In experiments on BaTiO3 (tetragonal, P4mm), the smallest direct gap is 3.13 eV (single crystal, 298 K, from k^2 extrapolation, optical absorption edge). With GW (G0W0 from LDA), we obtain for orthorhombic BaTiO3 in Amm2 a theoretical smallest direct gap of 3.900 eV. Calculations on trigonal Mg2SnSe3 in P-3m1 with HSEsol yield a theoretical smallest direct gap of 1.356 eV. Calculations on tetragonal MgSnO2 in P4mm with HSE06@PBE yield a theoretical smallest direct gap of 2.923 eV. Measurements on unstrained CuCl (F-43m) find a band gap of 3.4 eV. With HSE06 hybrid DFT, we obtain for wurtzite CuCl in P63mc (+2% uniaxial strain along [1-100]) a theoretical smallest direct gap of 2.365 eV. Measurements on BN (hexagonal (h-BN), P63/mmc) find a smallest direct gap of 6.45 eV (film, doped, 300 K, photocurrent excitation spectroscopy). With GW (G0W0 from PBE), we obtain for hexagonal BN in P-6m2 ((0001) plane strained biaxially by -1.6%) a theoretical smallest direct gap of 6.279 eV. When GaP0.5As0.5 (alloy, F-43m) is measured, the smallest direct gap is 2.04 eV (polycrystal, 1e+17 carriers per cm³, 300 K, electroreflectance). Calculations on CuAu-ordered Ga2AsP in P-4m2 (-1.5% biaxial strain in the (001) plane) with r2SCAN+D3(BJ) yield a theoretical smallest direct gap of 1.712 eV. With HSE06@PBE, we obtain for In3GaSe3S in P3m1 (+1.5% biaxial strain in the (0001) plane) a theoretical smallest direct gap of 0.791 eV. With r2SCAN meta-GGA, we obtain for ZrSi2O6 in C2 a theoretical smallest direct gap of 6.079 eV. With DFT-LDA, we obtain for monoclinic Cu4In3ScO8 in C2/m (using the Cu4In3AlO8 cell parameters) a theoretical smallest direct gap of 0.947 eV. When RuGe (P213) is measured, the band gap is 0.15 eV (B20 cubic, ceramic, electrical resistivity). Calculations on B20 RuGe in P213 with B3LYP (remark: doubtful: the step to a band edge, which was taken from another method's bands, may not hold here) yield a theoretical smallest direct gap of 1.071 eV. Calculations on tetragonal LiAgCl2 in P4/mmm with rSCAN yield a theoretical smallest direct gap of 4.321 eV. Calculations on Zn3TeO6 in R3 (-1.2% biaxial strain in the (0001) plane) with HSE06@PBE yield a theoretical smallest direct gap of 3.150 eV. In experiments on MgTiO3 (geikielite, R-3), the band gap is 3.7 eV. Calculations on cubic perovskite MgTiO3 with HSE06 hybrid DFT yield a theoretical smallest direct gap of 3.644 eV. With HSE06 hybrid DFT, we obtain for tetragonal CaPb2Ti3O9 in P4mm a theoretical smallest direct gap of 3.967 eV. With r2SCAN+D3(BJ), we obtain for Ga4Te3Se in P3m1 (+1% uniaxial strain along [0001]) a theoretical smallest direct gap of 0.796 eV. With DFT (PBE), we obtain for a 2D form of BSb a theoretical smallest direct gap of 0.331 eV. With HSE06 hybrid DFT, we obtain for monoclinic CsBi in P21/c a theoretical smallest direct gap of 0.730 eV. With HSE06@PBE, we obtain for trigonal ordered Ge0.2Si0.8C in P3m1 a theoretical smallest direct gap of 4.034 eV. Calculations on cubic PbTiO3 in Pm-3m with WC yield a theoretical smallest direct gap of 1.624 eV. With HSE06@PBE, we obtain for tetragonal Na3NbO8 in I-42m ((001) plane strained biaxially by -2%) (remark: doubtful: the step to a band edge, which was taken from another method's bands, may not hold here) a theoretical smallest direct gap of 5.122 eV. Calculations on monoclinic ordered Zn0.75Hg0.25Se in Pm with HSE06+D3(BJ) yield a theoretical smallest direct gap of 1.583 eV. With GW (G0W0 from PBE), we obtain for 4H-GeC in P63mc (-2% biaxial strain in the (0001) plane) a theoretical smallest direct gap of 4.428 eV. With HSE06@PBE, we obtain for rhombohedral Zr3Ge3N8 in R3 ((0001) plane strained biaxially by +2%) a theoretical smallest direct gap of 3.279 eV. With r2SCAN+rVV10, we obtain for orthorhombic ordered W0.5Mo0.5O3 in Amm2 a theoretical smallest direct gap of 1.949 eV. Calculations on PbSb2S2Te2 in R3m with HSE06 hybrid DFT yield a theoretical smallest direct gap of 0.160 eV. Calculations on GeTiO3 in P4mm with DFT (PBEsol) yield a theoretical smallest direct gap of 2.586 eV. Calculations on Y2Ge2O5 in P-3m1 with HSE06 hybrid DFT yield a theoretical smallest direct gap of 1.651 eV. Calculations on a 2D form of MgZnPI (+1% in-plane uniaxial strain perpendicular to the shortest lattice vector) with PBE+D3(BJ) yield a theoretical smallest direct gap of 1.128 eV. Experiment gives ZrO2 (monoclinic, P21/c) a smallest direct gap of 5.3 eV (electron energy loss spectroscopy). With DFT (PBE), we obtain for rutile-type ZrO2 in P42/mnm a theoretical smallest direct gap of 3.587 eV. Calculations on orthorhombic Cd2ZnF6 in Immm with rev-vdW-DF2 yield a theoretical smallest direct gap of 3.068 eV. With PBE0@PBE, we obtain for orthorhombic AsSI in Pnma ((001) plane strained biaxially by -2%) a theoretical smallest direct gap of 2.914 eV. Calculations on a sheet of Sn2SSe (+2.4% uniaxial strain along a shortest lattice vector) with HSE06@PBE yield a theoretical smallest direct gap of 1.305 eV.